Simulation summary

* Nb4MoSi3 (I4/mcm): DFT-PBEsol theoretical energy band gap 0.00 eV
* orthorhombic Co$_{2}$PdSiO$_{4}$ (Fmm2), under biaxial strain of +3% in the (001) plane: DFT-r2SCAN maximum site-projected spin moment 2.551 μ_B, energy difference ΔE with respect to the unstrained lattice 8.921 meV atom⁻¹, average in-plane stress (σ$_{xx}$ + σ$_{yy}$)/2 (tensile > 0) 4.019 GPa
* Nb3Ru2Mo4 (P-3m1): DFT-PBEsol theoretical energy band gap 0.00 eV
* trigonal potassium fluorogermanate, under biaxial strain of -1.2% in the (0001) plane: DFT-PBEsol strain along the (0001) plane normal 0.807 %
* tetragonal LiNi$_{2}$Al (P4/mmm), keeping the MgNi$_{2}$Al lattice: DFT-HSE06 electronic DOS in a window of about ±0.2 eV centered on the Fermi energy 0.341 states/eV per atom, average Fermi velocity 6.384 10⁵ m/s
* tetragonal V$_{5}$W$_{3}$ (P4/mmm): TPSS electronic DOS in a window of about ±0.2 eV centered on the Fermi energy 1.125 states/eV per atom
* hexagonal TiCo$_{7}$ (P-6m2): MS-B86bl (remark: doubtful) net magnetization 1.17 μ_B/atom
* triclinic C$_{10}$H$_{18}$Br$_{2}$N$_{4}$S$_{2}$Sn (P-1): optB88-vdW (remark: doubtful: the cell's symmetry or starting geometry may have kept it from a lower structure) harmonic average of the effective mass of holes over crystal directions 3.798 m₀
* orthorhombic Fe$_{2}$Co$_{3}$Ga (Cmmm): r²SCAN-L electronic DOS in a window of about ±0.2 eV centered on the Fermi energy 0.311 states/eV per atom, degree of spin polarisation around E$_{F}$ 15.99 %, maximum site-projected spin moment 2.841 μ_B
* tetragonal In$_{4}$BiTe$_{3}$ (I4/mmm): PET-MAD-S 1.6 (machine-learned potential) B$_{0}$ 47 GPa
* Fe3In4 (C2/m), at 8 GPa: PBEsol+DMFT max. long-lived d moment (PM state) 1.384 μ_B, highest instantaneous on-site magnetic moment of the d electrons 2.126 μ_B, quasiparticle mass enhancement 3.368
* rhombohedral KBrF$_{2}$ (R-3m): MGGAC conduction-band effective mass 1.06 m₀
* cubic InMn$_{4}$NiSe$_{8}$ (F-43m): PET-OMat-S (machine-learned potential) Hill-averaged shear modulus G$_{H}$ 20.92 GPa, aggregate Young's modulus Y (VRH) 56.04 GPa, single-crystal elastic constant C11 78.53 GPa, single-crystal elastic constant C12 47.92 GPa, single-crystal elastic constant C44 25.80 GPa, Voigt-Reuss-Hill Poisson ratio ν$_{VRH}$ 0.339
* Ba2SrO3 (C2/m), C2/m order: DFT-PBEsol E$_{form}$ -2.69 eV/atom
* tetragonal Ru$_{2}$NiAl$_{3}$ (P4/mmm), [001] axis strained uniaxially by -1.6%: MACE-MPA-0 (machine-learned potential) energy difference ΔE with respect to the unstrained lattice 3.272 meV atom⁻¹, axial stress under uniaxial loading (tensile positive) -5.128 GPa
* Y2ScAlO6 (R-3), -1.6% uniaxial strain along [0001]: DFT-PBEsol (remark: without LO-TO splitting) highest-frequency Γ mode without LO–TO splitting 724 cm^-1
* cubic HfZr$_{3}$Co$_{4}$Ni$_{4}$In$_{4}$ (P-43m): DFT-r2SCAN E$_{form}$ -0.39 eV/atom
* triclinic NiCO$_{5}$ (P1), AFM ↑↓↑↓: DFT-HSE06 net magnetization 0.00 μ_B/atom
* trigonal Hf$_{5}$S$_{2}$Se$_{4}$Te$_{4}$ (P3m1): DFT (LDA) electronic DOS in a window of about ±0.4 eV centered on the Fermi energy 0.248 states/eV per atom
* trigonal Ag$_{2}$CrO$_{2}$ (P-3m1), ++− spin pattern: DFT-PBEsol (remark: doubtful) total energy with respect to the solution started from parallel spins 18.89 meV per Cr atom
* monoclinic Pb$_{7}$S$_{5}$Se$_{2}$ (C2/m), (001) plane strained biaxially by +3%, remaining dimensions unchanged: DFT-HSE06 theoretical energy band gap 0.88 eV
* RuS2 (P63/mmc): rev-vdW-DF2 E$_{form}$ -0.27 eV/atom; vs expt.: RuS2 (Pa-3): formation enthalpy -49.2 kcal/mol (298 K)
* Magnéli phase Ti$_{9}$O$_{17}$, under biaxial strain of -2% in the (010) plane: r²SCAN+D3(BJ)-ATM volume per atom 10.2 Å³/atom; vs expt.: unstrained Ti9O17 (P-1): volume 10.45 Å³/atom (diffraction)
* Hf3GeO (Cmcm), +2.4% uniaxial strain along [100]: mBEEF electronic DOS in a window of about ±0.2 eV centered on the Fermi energy 0.320 states/eV per atom
* tetragonal Sc$_{2}$VPO$_{8}$ (I-4m2), pressurized to 3 GPa: AM05 conduction-band effective mass 1.45 m₀
* orthorhombic Ag$_{5}$Pd$_{3}$Al (Imm2), under biaxial strain of -1.2% in the (010) plane: EAM (force field) energy difference ΔE with respect to the unstrained lattice 2.785 meV atom⁻¹, average in-plane stress (σ$_{xx}$ + σ$_{yy}$)/2 (tensile > 0) -2.339 GPa
* SnSeS (P4/mbm): LAK theoretical energy band gap 0.00 eV; vs expt.: SnSeS (alloy, P-3m1): band gap 1.59 eV (nanostructure, diffuse reflectance)
* VSn2PtSe8 (P3m1): DFT (LDA) electronic DOS in a window of about ±0.4 eV centered on the Fermi energy 0.389 states/eV per atom, degree of spin polarisation around E$_{F}$ 55.17 %, maximum site-projected spin moment 1.414 μ_B
* cubic ZrMnCoSn (F-43m): DFT-HSE06 theoretical minimum vertical band gap 1.483 eV, Hill-averaged shear modulus G$_{H}$ 121.1 GPa, aggregate Young's modulus Y (VRH) 297.0 GPa, single-crystal elastic constant C11 337.4 GPa, single-crystal elastic constant C12 102.6 GPa, single-crystal elastic constant C44 123.6 GPa
* Ba3GeS4 (P4/mmm): DFT-PBEsol volume per atom 29.1 Å³/atom
* trigonal AsAl$_{4}$B$_{3}$N$_{8}$ (P3m1): rev-vdW-DF2 harmonic average of the effective mass of holes over crystal directions 8.742 m₀
* monoclinic CoCu$_{5}$ (C2/m), keeping the CoNi$_{5}$ lattice: r²SCAN+SOC electronic DOS in a window of about ±0.2 eV centered on the Fermi energy 0.388 states/eV per atom, maximum site-projected spin moment 1.711 μ_B, largest magnitude of the atomic orbital moment μ$_{L}$ 0.066 μ_B